When W2MoCo3 in Pmm2, no. 25 ((010)-plane biaxial strain: +1.2%) is calculated with PBEsol, the theoretical band gap E_g is 0.00 eV. We ran TASK on PbTi2SnO6 in Fm-3m, no. 225 and found that its theoretical band gap E_g is 1.84 eV. We ran sX-LDA on AgSb2PSe2 in I-4m2, no. 119 and found that its theoretical band gap E_g is 0.00 eV. When Ti3InO in Cmcm (at 9 GPa) is calculated with rMS-RPBEl, the theoretical band gap E_g is 0.00 eV. When CuAgCdGeSe2Te2 in P1 (-1% uniaxial strain along [010]) is calculated with r²SCAN0, the theoretical band gap E_g is 1.47 eV. In experiments on MgSe (F-43m), the band gap is 4.05 eV (zinc blende, 300 K). When zinc-blende MgSe in F-43m is calculated with mBEEF, the theoretical band gap E_g is 3.79 eV. We ran HSE06 on BiGaTe3 in R3m, no. 160 and found that its theoretical band gap E_g is 0.00 eV. We ran LDA on C10H12As2O4 in P-1 and found that its theoretical band gap E_g is 3.73 eV. We ran HSE12s on Ti2NbAl in P4/mmm and found that its theoretical band gap E_g is 0.00 eV. When Cu4SnPbS4Se2 in Cm, no. 8 (same cell size and shape as Cu4PbGeS4Se2) is calculated with r²SCAN, the theoretical band gap E_g is 0.00 eV. We ran SOGGA on KBaSb in F-43m, no. 216 and found that its theoretical band gap E_g is 1.15 eV. When C4H11NO2S in Pmn2_1, no. 31 ([100], [001] shear strain component = +3.38%) is calculated with HISS, the theoretical band gap E_g is 8.55 eV. Measurements on Cr3C2 (Pnma) find a band gap of 0 eV (metallic, no gap). We ran HISS on Cr3C2 in Cmcm, no. 63 and found that its theoretical band gap E_g is 0.00 eV. We ran PBEsol on RbKNaP in P6_3mc, no. 186 and found that its theoretical band gap E_g is 0.34 eV. In the lab, unstrained NiSi (Pnma) shows a band gap of 0 eV (a metal, no gap). When B31 NiSi ([001], [100] shear strain component = +5.4%) is calculated with HSEsol, the theoretical band gap E_g is 0.00 eV. We ran HSE06 on In2TeS in Ima2 (-1.2% biaxial strain in the (001) plane) and found that its theoretical band gap E_g is 0.31 eV.